Simulation summary

With HISS, we obtain for the (10-10) facet of AuBi2Sb in R-3m, No. 166 (5.0 Å slab) a theoretical bandgap of 0.00 eV. With DFT-r2SCAN, we obtain for Sc6Zn6SnSi2 in C2/m, No. 12 a theoretical bandgap of 0.00 eV. With optPBE-vdW, we obtain for the (010) surface of LaPTe in Pnma (10.1 Å film) a theoretical bandgap of 0.00 eV. With SOGGA11, we obtain for CdHgZn2S3Se in Cm, No. 8 a theoretical bandgap of 1.48 eV. With DFT-r2SCAN, we obtain for the (100) facet of WCoNi2 in I4/mmm, No. 139 (5.2 Å slab) a theoretical bandgap of 0.00 eV. Calculations on the (001) surface of CeAgSi2 in Cmcm (4.1 Å film) with DFT-r2SCAN yield a theoretical bandgap of 0.00 eV. With rVV10, we obtain for a sheet of CdHgAsBr in Pmma (1 layer) a theoretical bandgap of 1.15 eV. Calculations on a (11-20) slab of lead(II) telluride (~11 Å thick, outermost Pb replaced by Hg) with DFT (LDA) yield a theoretical bandgap of 0.17 eV. With OFR2, we obtain for Fe8N in I4/mmm a theoretical bandgap of 0.00 eV. Calculations on Ba6ZrO8 in Fm-3m, No. 225 with DFT-HSE06 yield a theoretical bandgap of 4.03 eV. Calculations on Fe6In2SnPb3 in Imm2, No. 44 with DFT-HSE06 (remark: not the ground state) yield a theoretical bandgap of 0.00 eV. With DFT-HSE06, we obtain for the (001) facet of IrAsTe in P213, No. 198 (6.2 Å slab) a theoretical bandgap of 0.96 eV. With DFT-HSE06, we obtain for a nanosheet of NiNb2S6 in C2/m, No. 12 (layer number N = 1) a theoretical bandgap of 0.00 eV. With WC, we obtain for the (111) facet of L12 Fe3Ge (8.3 Å slab) a theoretical bandgap of 0.00 eV. Calculations on V2CoNi2Si4 in I4mm, No. 107 with DFT-r2SCAN yield a theoretical bandgap of 0.00 eV. Calculations on Mn2FeNi2 in C2/m, No. 12 with PBEsol+DMFT yield a theoretical bandgap of 0.00 eV. Calculations on the (001) surface of Ge3Si2 in I41/amd (7.0 Å film, hydrogen-capped) with DFT-r2SCAN yield a theoretical bandgap of 2.00 eV. In the lab, Si0.4Ge0.6 (alloy, amorphous) shows an optical gap of 1.53 eV (film, hydrogenated (about 10 at.% H), E04 gap (absorption 10^4 cm-1), photothermal deflection spectroscopy). With MS1, we obtain for YTiO3 in R3c, No. 161 a theoretical bandgap of 0.00 eV. Experimentally, YTiO3 (Pnma) has a band gap of 0.6 eV (single crystal, 4 K, absorption onset). With DFT-PBEsol, we obtain for a (100) film of ScHfIr2 (about 9 Å thick ({110} on the underlying cubic axes)) a theoretical bandgap of 0.00 eV. Calculations on ordered Mg0.8Zn0.2In in P4/mmm, No. 123 with HISS yield a theoretical bandgap of 0.00 eV. Calculations on the (010) facet of Sr2AuCu in P21/m, No. 11 (8.9 Å slab) with HSEsol+SOC yield a theoretical bandgap of 0.00 eV. Calculations on Ti3IrCo2 in P-3m1 with vdW-DF-cx yield a theoretical bandgap of 0.00 eV. With mBEEF, we obtain for Sc2Ga3AlN6 in C2/m a theoretical bandgap of 2.27 eV. Calculations on VMo2C2 in R-3m with DFT-HSE06 yield a theoretical bandgap of 0.00 eV. Calculations on La2RhPdGe4 in Amm2, No. 38 with HISS yield a theoretical bandgap of 0.00 eV. With DFT-HSE06, we obtain for Ti2Sn in I4/mmm, No. 139 a theoretical bandgap of 0.00 eV. With DFT-PBEsol, we obtain for the (110) facet of Mg2TaN3 in C2/c, No. 15 (5.0 Å slab) a theoretical bandgap of 1.87 eV. Calculations on the (10-11) facet of hcp elemental silver in P63/mmc, No. 194 (10.9 Å slab) with DFT-HSE06 yield a theoretical bandgap of 0.00 eV. As measured, bulk Ag (Fm-3m) has a band gap of 0 eV (a metal, no gap). Calculations on the (100) surface of SrAuAs in I41md (8.8 Å film) with DFT-HSE06 yield a theoretical bandgap of 0.00 eV. Calculations on CdZn2Se3 in P21/m with HSE06+D3 yield a theoretical bandgap of 2.16 eV. With HSEsol, we obtain for Ta6V7 in R-3m, No. 166 a theoretical bandgap of 0.00 eV. With DFT-HSE06, we obtain for the (100) facet of FeRhNi2 in I4/mmm, No. 139 (7.1 Å slab) a theoretical bandgap of 0.00 eV.